Simulation summary

Formula	Symmetry	System	Functional	Remark	Result	experimental value
chalcopyrite AgGaTe2	-	-1.5% biaxial strain in the (110) plane	r2SCAN meta-GGA	-	lowest zone-center optical phonon frequency (negative if imaginary) 27.54 cm^-1	-
AgSnGaF6	#149	-	optB88-vdW	-	theoretical E_g 2.65 eV	-
LuCuSi	#186	-	HSE06 hybrid DFT	without LO-TO splitting	highest optical phonon frequency at Γ 319 cm^-1	-
HgSnAs2	#122	-	r2SCAN meta-GGA	-	a-axis length 6.147 Å; c lattice constant 12.08 Å; density 6.828 g/cm3; mean nearest-neighbour distance 2.640 Å; average distance d_avg from As to the 4 nearest atoms 2.646 Å	-
In2SbS	#123	-	r2SCAN meta-GGA	-	average DOS within approximately ±0.2 eV of the Fermi level 0.306 states/eV per atom	-
Ti2Co	#139	-	GGA-PBEsol	-	magnetization M 0.07 μB/atom	-
SnCl2	#12	-1.2% biaxial strain in the (100) plane	optB86b-vdW	-	theoretical E_g 2.10 eV	unstrained SnCl2 (Pnma): band gap = 3.9 eV (300 K, diffuse reflectance)
KCd2InSe4	I-42m	-	MS0	doubtful: it relaxed to a cell whose proportions differ from the given one's by over 8%	theoretical E_g 1.15 eV	-